| formula | space group | case | functional | atomic volume [Å³ per atom] | lab value |
|---|---|---|---|---|---|
| CsReN2F2 | C2/c | - | PET-OMat-S+D3(BJ) (machine-learned potential) | 19.3 | - |
| CuV2S4 | Fd-3m | - | PET-OMat-S (machine-learned potential) | 17.2 | - |
| Sr2SnZrO6 | P4/mmm | external pressure of 12 GPa | CHGNet 0.3.0+D3(BJ) (machine-learned potential) | 13.2 | - |
| AlB2N3 | C2/m | - | rev-vdW-DF2 | 10.4 | - |
| chalcopyrite cadmium tin diarsenide | - | - | GGA-PBE | 29.3 | - |
| zinc metasilicate | R32 | +2.4% axial strain in the [0001] direction | SevenNet-0 (machine-learned potential) | 9.3 | unstrained ZnSiO3 (C2/c): volume = 11.05 Å³/atom (diffraction) |
| monoclinic ZrO2 | P21/c | - | GGA-PBEsol | 11.6 | volume = 11.73 Å³/atom (298 K, diffraction) |
| HfCo2PdSi4 | Pm | - | r²SCAN | 13.6 | - |
| spinel MgRh2O4 | - | - | GGA-PBE | 11.6 | volume = 11.08 Å³/atom (diffraction) |
| face-centered cubic caesium | - | - | GGA-PBE | 117.9 | Cs (Im-3m): volume = 111.66 Å³/atom (78 K, diffraction) |
| Ru5Ir | R32 | -1% axial strain in the [11-20] direction | MACE-MPA-0 (machine-learned potential) | 13.9 | - |
| SrSnHf2O6 | P4/mmm | - | GGA-PBE | 14.2 | - |